EuPt2C2 (space group Fddd, orthorhombic) by PBE+U → heat of formation 0.33 eV per atom
YTaO4 (space group P-4m2) by DFT-r2SCAN → heat of formation -3.33 eV per atom; vs experiment: YTaO4 (M' monoclinic, P2/c): formation enthalpy -2067 kJ/mol (powder, 298 K, oxide melt solution calorimetry with literature oxide enthalpies)
AlB3N2P2 (space group Amm2, orthorhombic) by PET-MAD-S 1.6 (machine-learned potential) → heat of formation -0.24 eV per atom
ordered BiTe0.5Se0.5 (space group R-3m, rhombohedral) by DFT-PBEsol → heat of formation -0.15 eV per atom
InBi (space group F-43m, cubic) by PET-OMat-S (machine-learned potential) → heat of formation 0.03 eV per atom
FePd (space group R-3m, rhombohedral) by SCAN (remark: doubtful: it includes the strain energy of another functional's geometry) → heat of formation -0.08 eV per atom
W2V2Ge3Si5 (space group Pm, monoclinic) by DFT-r2SCAN → heat of formation -0.20 eV per atom
HfGeO4 (space group P4/mmm, tetragonal) by DFT-PBE → heat of formation -2.07 eV per atom
NbTa3Si4 (space group Pmmm) by DFT-PBEsol → heat of formation -0.34 eV per atom
In5GaP6 (space group P31m, trigonal) by PET-OMAD-S (machine-learned potential) → heat of formation -0.23 eV per atom
TaWCN (space group Cm, monoclinic) by DFT-PBE → heat of formation -0.60 eV per atom
YZr2Ni3Al3 (space group Ima2, orthorhombic) by DFT-PBE → heat of formation -0.65 eV per atom